First-principles data

We ran r2SCAN meta-GGA on Ba4MgAgSn4 (Cm) and found that its density of states within about 0.2 eV of the Fermi level is 0.401 states/eV per atom.
When C7H5BrSe2 (P21) is calculated with HSE06+D3(BJ) (remark: doubtful: it includes the strain energy of another functional's geometry), the energy of formation is 0.18 eV/atom.
We ran PET-OMat-S (machine-learned potential) on Mg2Co5O7 (Imm2) and found that its volume is 12.3 Å³/atom.
We ran GGA-PBEsol on AgAl2S4 (P-42m) (+1.5% (001) biaxial strain, out-of-plane dimension fixed) and found that its calculated band gap is 0.00 eV.
We ran EAM (force field) on NiPtAg4Cu10 (Pm) (uniaxial [001] strain of -1.5%) and found that its volume is 13.4 Å³/atom.
We ran SevenNet-0 (machine-learned potential) on TlRhCrO6 (P312) (remark: without LO-TO splitting) and found that its top optical phonon is 542 cm-1.
When Eu2H3Cl (P-3m1) ((0001) in-plane biaxial strain of +0.8%) is calculated with HSE06 hybrid DFT, the largest spin moment on one atom is 6.715 μB and the mean in-plane stress, positive in tension is 0.836 GPa.
When RhCo3Ni2Ga6 (I4/mmm) is calculated with MACE-MPA-0 (machine-learned potential), the volume is 12.5 Å³/atom.
We ran r2SCAN+rVV10 on Sn5SiC4 (R3m) (pressure: 2 GPa) (remark: doubtful: the k-mesh, or the interpolation on it, may be too coarse) and found that its density of states within about 0.2 eV of the Fermi level is 0.345 states/eV per atom.
When AlB2-type chromium diboride is calculated with LDA (VWN), the density of states within about 0.2 eV of the Fermi level is 0.876 states/eV per atom, the mean Fermi velocity is 2.777 10⁵ m/s, the spin polarisation near the Fermi level is 39.54 % and the largest spin moment on one atom is 0.336 μB. Experiment gives it an ordered moment of 0.5 μB (hexagonal C32 (AlB2-type), single crystal, for Cr, neutron scattering).
We ran LDA (VWN) on TaRuCoGa (F-43m) ((111) in-plane biaxial strain of -1%) and found that its net moment is 0.17 μB/atom.
We ran SevenNet-0 (machine-learned potential) on Y12TlSn3 (P4/mmm) and found that its lowest optical phonon at the zone centre (negative if imaginary) is 18.40 cm⁻¹.
We ran HSE06 hybrid DFT on NaCaAs (F-43m) (same cell size and shape as NaCaP) and found that its calculated band gap is 2.48 eV.
We ran GGA-PBEsol on TaTiIr10 (Pmmm) ((001) in-plane biaxial strain of +1%) and found that its volume is 14.4 Å³/atom.
We ran GGA-PBEsol on TiSi2O6 (C2) and found that its calculated smallest direct gap is 4.318 eV.
When Ca2BiTaO6 (Fm-3m) is calculated with HSE06 hybrid DFT, the volume is 15.0 Å³/atom.
When Mo2Ru7Co3 (Pm) is calculated with r2SCAN meta-GGA, the volume is 13.1 Å³/atom.
When MgZn3Se4 (P-43m) is calculated with r2SCAN meta-GGA, the mean electron mass is 0.15 m_e.
We ran r2SCAN meta-GGA on V2WNb2 (R-3m) (same cell size and shape as V2WMn2) and found that its calculated band gap is 0.00 eV.
When Li2ZnSnS4 (P-42c) is calculated with mBEEF (remark: doubtful: it includes the strain energy of another functional's geometry), the energy of formation is -1.03 eV/atom.
We ran TM on In2GaSbAs4 (I-42m) and found that its density of states within about 0.2 eV of the Fermi level is 0.257 states/eV per atom.
We ran GGA-PBEsol on In2AsP (P4/mmm) ([001]–[110] shear strain: +0.75%) and found that its calculated band gap is 0.00 eV.
We ran DFT-LDA on HgGaSe2 (I4/mcm) (pressure: 8 GPa) and found that its calculated band gap is 0.00 eV.
When CsInI3 (R-3) (+1.5% biaxial strain in the (0001) plane, other dimensions held) is calculated with HSE06 hybrid DFT, the calculated band gap is 0.00 eV.
When Ga2Al5P7 (R3m) is calculated with HSE06 hybrid DFT, the calculated band gap is 2.23 eV.
When W2ReSSe5 (Cm) (+3% (001) biaxial strain, out-of-plane dimension fixed) is calculated with r2SCAN+D3(BJ), the density of states within about 0.2 eV of the Fermi level is 0.532 states/eV per atom, the energy relative to the unstrained cell is 20.32 meV/atom and the mean in-plane stress, positive in tension is 5.110 GPa.
When Nb7Si (I4/mmm) (same cell size and shape as V7Si) is calculated with GGA-PBEsol, the reflectance at 589 nm is 71.67 %, the refractive index at 589 nm is 4.220, the extinction coefficient at 589 nm is 5.687, the refractive index at 193 nm is 2.059 and the extinction coefficient at 193 nm is 3.371.
When ZnCd4S4Se (P1) is calculated with r2SCAN meta-GGA, the volume is 24.8 Å³/atom.
When HgTeSe2 (C2/m) is calculated with rev-vdW-DF2, the shear modulus (Hill average) is 16.83 GPa, the Young's modulus (Hill average) is 43.10 GPa, the Poisson's ratio (Hill average) is 0.281 and the hole mass (harmonic mean over directions) is 0.400 m_e.
When UHg2 (P6/mmm) is calculated with PBEsol+SOC, the density of states within about 0.2 eV of the Fermi level is 1.598 states/eV per atom, the largest spin moment on one atom is 2.682 μB and the largest orbital moment on one atom, in size is 1.959 μB.
When ZrMo2Se8 (P-3m1) is calculated with DFT-LDA, the calculated smallest direct gap is 0.287 eV.
We ran r2SCAN meta-GGA on Cu6Pb (R-3m) and found that its volume is 13.9 Å³/atom.